Computed values

1. HfGe3O8 [P2/m]: GGA-PBE mean distance between the germanium site and the 6 closest atoms 1.935 Å
2. Mn2Sb2Al2O9 [Pbam]: r2SCAN meta-GGA largest atomic spin magnetic moment 3.810 Bohr magnetons
3. GeSb2Se4 [R-3m]: PET-OMAD-S (machine-learned potential) (remark: doubtful: it includes the strain energy of another functional's geometry) enthalpy of formation 0.0 eV per atom
4. LaAlO3 (lanthanum aluminium oxide) [Imma], +1% uniaxial strain along [001]: GGA-PBEsol computed smallest valence-to-conduction band gap at the same k-point 3.707 eV; vs experiment: unstrained LaAlO3 (R-3c): band gap = 5.6 eV (single crystal, optical measurement)
5. CaCu5-type lanthanum pentanickel, -1.5% biaxial strain in the (11-20) plane: GGA-PBEsol (remark: doubtful: the average over energy may be far from the value at the Fermi level itself, and can even change the other way) density of states N(E) averaged over approximately EF ± 0.2 eV 1.073 states/eV per atom
6. Nb2Ta2Si3Ge [Pm], -1.5% biaxial strain in the (001) plane: GGA-PBEsol V/N 16 Å³ per atom
7. ordered Zr0.4Ti0.6N [C2/m], +0.75% biaxial strain in the (001) plane: DFT-LDA density of states N(E) averaged over approximately EF ± 0.2 eV 0.391 states/eV per atom, ΔE vs. the undeformed cell 2.158 meV/atom, average in-plane stress (tensile positive) 4.468 GPa
8. SnS (stannous sulfide) [P-6m2]: DFT-LDA V/N 23 Å³ per atom; vs experiment: SnS (Pnma): volume = 24.19 Å³/atom (diffraction)